DFT results

1. CrNiF6 (space group R-3, rhombohedral), -3% biaxial strain in the (0001) plane: DFT-LDA (remark: doubtful: the run may have ended in a false, metastable or unconverged electronic or spin state) largest spin moment on one atom 0.000 μB
2. TlCrIO6 (space group C2, monoclinic), spins up-up-down: GGA-PBEsol largest spin moment on one atom 1.767 μB, energy relative to the parallel start -33.55 meV per Cr atom
3. SrVI4 (space group P2/m): r2SCAN+rVV10 largest spin moment on one atom 2.667 μB
4. MgV2O5 (space group Cmcm, orthorhombic), +2.4% uniaxial strain along [001]: r²SCAN largest spin moment on one atom 1.025 μB, energy relative to the unstrained cell 2.282 meV/atom, uniaxial stress, positive in tension 2.582 GPa
5. Sr2NiWO6 (space group I4/m), +2% uniaxial strain along [001]: mBJ largest spin moment on one atom 1.803 μB; vs experiment: Sr2NiWO6 (I4/m): ordered moment 1.9 μB (for Ni, give or take 0.2, at 1.5 K, by neutron diffraction, on a powder)
6. MnCr2TiSe6 (space group R3, rhombohedral): GGA-PBEsol largest spin moment on one atom 3.434 μB
7. VSn2PtS8 (space group P-3m1): SCAN largest spin moment on one atom 1.380 μB
8. KBa2Fe6As6 (space group C2/m): GGA-PBE largest spin moment on one atom 1.720 μB
9. Sr3PbCu2O6 (space group P1), C2 order: HSE (remark: doubtful) largest spin moment on one atom 0.387 μB
10. CrMn2I6 (space group C2/m, monoclinic), +1% biaxial strain in the (001) plane: rev-vdW-DF2 largest spin moment on one atom 4.337 μB, energy relative to the unstrained cell 1.115 meV/atom, mean in-plane stress, positive in tension 0.565 GPa
11. Ni2RuTaO6 (space group R3, rhombohedral): HSE largest spin moment on one atom 1.726 μB
12. MnNb2O6 (space group P42/mnm, tetragonal): r²SCAN largest spin moment on one atom 4.246 μB